When Na3GeS3 (R-3) is calculated with r2SCAN+rVV10, the volume is 21.8 Å³/atom.

When the sodium gallium aluminum silicide Na2GaAlSi2 (P-6m2) is calculated with HSE06, the computed band gap is 0.73 eV.

When TlIBr (I4/mmm) is calculated with r2SCAN+rVV10, the density is 6.56 g/cm³, the cohesive energy is 2.34 eV/atom and the states at Fermi level is 0.36 per eV per atom.

When the lutetium silver scandium sulfide LuAg3Sc2S6 (P-31m) is calculated with r2SCAN+rVV10, the lowest optical vibration at Γ is 37 cm⁻¹ and the highest vibration at Γ, with the longitudinal shift is 357 cm⁻¹.

We ran PBE on FeP4 (P21/c) and found that its volume is 14.3 Å³/atom. Experimentally, FeP4 (C2221) has a volume of 14.13 Å³/atom (diffraction).

When KCuZnS2 (I-4m2) is calculated with r2SCAN+rVV10, the volume is 19.5 Å³/atom.

We ran r2SCAN on Ag2KPS4 (I-42m) and found that its formation energy is -0.60 eV/atom.

We ran PBEsol, on the structure from r2SCAN+rVV10, of the electrons alone, at long wavelengths on KGe5As5P2 (Pmc21) and found that its refractive index in PBEsol is 2.969 and its birefringence in PBEsol is 1.240.